DFT results

According to HSE06 hybrid DFT, Ca6InGaO2 in Fm-3m (external pressure of 4 GPa) (remark: without LO-TO splitting) has a highest zone-center phonon of 361 cm⁻¹.
According to SevenNet-l3i5 (machine-learned potential), SrSi2-type barium disilicide (uniaxial strain ∥ [001]: +0.5%) (remark: without LO-TO splitting) has a highest zone-center phonon of 232 cm⁻¹. Measurements on BaSi2 (orthorhombic, Pnma) find a highest zone-centre phonon of 486 cm⁻¹ (film, Raman microscopy).
At the BLYP level, Ni2AuSn2 in P3m1 shows a volume of 19.1 Å³ per atom.
At the PBE0 level, LiCaP in P-6m2 shows a calculated band gap of 1.74 eV.
At the SG4 level, AlCu in I41/amd shows a density of states within about 0.2 eV of the Fermi level of 0.354 states/eV per atom, a mean Fermi velocity of 9.005 10⁵ m/s, a Drude plasma energy (mean over directions) of 8.038 eV, a Drude plasma energy (in the basal plane) of 8.319 eV, a Drude plasma energy (along c) of 7.445 eV and a resistivity times mean free path, ρλ (mean over directions) of 7.769 10⁻¹⁶ Ω m².
According to r2SCAN meta-GGA, Mg3PdZn2 in P4/mmm has a resistivity times mean free path, ρλ (along c) of 12.40 10⁻¹⁶ Ω m².
At the SevenNet-l3i5 (machine-learned potential) level, Au2Pd2In in C2/m shows a volume of 17.6 Å³ per atom.
According to HSE06 hybrid DFT, YGaSi2O7 in C2 has a calculated band gap of 6.11 eV.
At the DFT (PBEsol) level, InGa2BSb4 in R3m shows a volume of 27.2 Å³ per atom.
At the revTPSS level, Rb2NaInCl6 in Fm-3m shows an onset of strong absorption (10 per μm) of 4.605 eV, a reflectance at 589 nm of 7.538 %, a refractive index at 589 nm of 1.757, an extinction coefficient at 589 nm of 0.000, a refractive index at 193 nm of 2.388 and an extinction coefficient at 193 nm of 0.373.
At the DFT (PBEsol) level, Al3P2Sb in P3m1 shows a calculated smallest direct gap of 0.699 eV.
According to rMS-RPBEl, MgZnPbSnS4 in P2/m (remark: doubtful: it includes the strain energy of another functional's geometry) has an energy of mixing from Mg2PbSnS4 and Zn2PbSnS4 in the P2/m structure of 5.806 meV/atom.